Q: What does DFT-LDA give for Hf2Mn3Co (R-3m)?
A: The magnetization M is 0.11 Bohr magnetons per atom.

Task: estimate the r2SCAN+rVV10 result for HfVSe3Te (P3m1) (on the lattice of HfTaSe3Te).
Answer: magnetization M 0.20 Bohr magnetons per atom

Q: What does r²SCAN give for cubic Mn4Ir3PtSn4 (P-43m) (spins tetrahedral)?
A: The largest atomic spin magnetic moment is 3.997 Bohr magnetons and the energy difference ΔE with respect to the FM-initialised solution is -82.29 meV per Mn atom.

Task: estimate the HSE result for Al6NP4As (P3m1) (at 8 GPa).
Answer: absorption edge at α = 10 μm⁻¹ 4.298 eV, R at 589 nm 22.45 %, real part of the complex refractive index at 589 nm 2.800, extinction coefficient at 589 nm 0.031, real part of the complex refractive index at 193 nm 2.693 and extinction coefficient at 193 nm 3.186

Q: What does GGA-PBEsol give for monoclinic BaAg2GeS3Se (P21) (-2% biaxial strain in the (100) plane)?
A: The calculated band-gap energy is 0.37 eV.

Q: What does r²SCAN give for tetragonal ScAl2Ga2N5 (I-4m2) (-1% biaxial strain in the (001) plane)?
A: The calculated minimum vertical band gap is 2.875 eV.

Task: estimate the HSEsol result for InN (F-43m).
Answer: volume per atom 15.1 Å^3/atom
Experiment gives InN (P63mc) a volume of 15.39 Å³/atom (diffraction).

Task: estimate the DFT-LDA result for LiHgBi (Cmcm).
Answer: electronic DOS in a window of about ±0.2 eV centered on the Fermi energy 0.392 states/eV per atom